DFT results

Sr2SbSnP [P21/m], (010) surface, 13.2 Å film | HSE | computed band gap: 0.72 eV
Cd2GaLiS2Se2 [Fmm2, No. 42] | MACE-MPA-0 (machine-learned potential) | bulk modulus: 40 GPa
intermetallic MgIn6Sn2 (0001) surface [P-3m1, No. 164], 9.9 Å thick film | mTASK (remark: doubtful) | density of states within about 0.2 eV of the Fermi level: 0.486 states/eV per atom
Ba2ClInO3 (1 0 0) surface [P4/nmm, No. 129], 4.2 Å thick film | vdW-DF (remark: doubtful: it includes the strain energy of another functional's geometry) | surface energy: 0.70 J/m²
rubidium beryllium chloride RbBeCl3 [C2/m, No. 12], Ba on the Rb site, substitution level 1/6 | GGA-PBEsol (remark: doubtful: the moment doesn't fit the electron count, so bands are partly filled on this k-mesh) | net spin moment of the cell: 0.889 μB | largest spin moment on one atom: 0.216 μB
hafnium tin oxide HfSnO4 [Cmmm, No. 65], neutral O self-interstitial, 48-atom supercell, referenced to the pure elements | r2SCAN+D3(BJ) | defect formation energy: 1.80 eV
niobium vanadium carbide Nb4VC5 [C2/m, No. 12], B on the C site (next to 4 Nb and 2 V), substitution level 1/15 | HSE | density of states within about 0.4 eV of the Fermi level: 0.304 states/eV per atom
intermetallic Y8IrZn2 [P-1, No. 2], neutral Ir self-interstitial, supercell of 33 atoms | r²SCAN | largest shift of a host atom: 1.971 Å
intermetallic V3Mo2Ru [P4/mmm, No. 123] | GGA-PBEsol (remark: without LO-TO splitting) | top optical phonon: 312 cm⁻¹
C4CoHgN4S4 [I-4, No. 82], B on the C site, 25% B substitution | r2SCAN50 (remark: doubtful: the cell isn't fully relaxed) | computed widest gap near the Fermi level: 4.665 eV | computed gap between filled and empty levels: 4.665 eV | net spin moment of the cell: 4 μB | largest spin moment on one atom: 2.726 μB
iron nickel silicide Fe5Ni6Si [C2/m, No. 12], neutral vacant Ni site (next to 7 Fe, 4 Ni and 1 Si), 24-atom supercell, referenced to the pure elements | r²SCAN | defect formation energy: 1.90 eV
barium indium oxide BaIn2O4 [P2_1/m, No. 11], Ga on the In site (site 1 of 2), substitution level 1/8 | RS-DDH+SOC | computed widest gap near the Fermi level: 4.448 eV | computed gap between filled and empty levels: 4.448 eV [measured: undoped BaIn2O4 (monoclinic, P21/c): band gap = 2.8 eV (powder, diffuse reflectance)]